Calculated properties

crystal; symmetry; system; theory; remark; result; lab value
Nb6Ag3Hg; Amm2; -; DFT-HSE06; -; "N(E) within ~0.4 eV of EF 0.454 states/eV per atom; mixing enthalpy with respect to I4/mmm Nb3Ag2 and I4/mmm Nb3Hg2 -21.96 meV/atom"; -
barium arsenide Ba2As; -; slab cut parallel to the (100) plane, t ≈ 10 Å, outermost Ba atoms replaced with La; HISS+SOC; doubtful: this k-mesh is coarse for a metal; electron work function 2.10 eV; -
Cs2HgClBr3; Immm; (100) surface, 5.4 Å film; DFT-r2SCAN; -; E_vac − E_CBM 3.70 eV; -
WMoS2Se2; P2/m; -; r2SCAN+D3(BJ); -; calculated smallest direct gap 1.498 eV; WMoS2Se2 (alloy, P63/mmc): optical gap = 1.74 eV (nanostructure, UV-Vis absorbance)
indium aluminum nitride In4AlN5; I-4m2; nitrogen-site carbon (site 3 of 3), 1/25 substitution; DFT-PBEsol; -; calculated energy gap between occupied and unoccupied states 0.000 eV; -
Hf3Ni2Si3Ge; Cm; -; DFT-r2SCAN; -; cell volume per atom 15.1 Å³/atom; -
CaY2Al9 intermetallic; R-3m; calcium-site tungsten, 1/4 substitution; DFT-r2SCAN; -; N(E) within ~0.4 eV of EF 0.452 states/eV per atom; -
Si5C; Cm; silicon-site antimony (site 3 of 10), 1/30 substitution; DFT-PBEsol; -; ΔE_sub 1.55 eV; -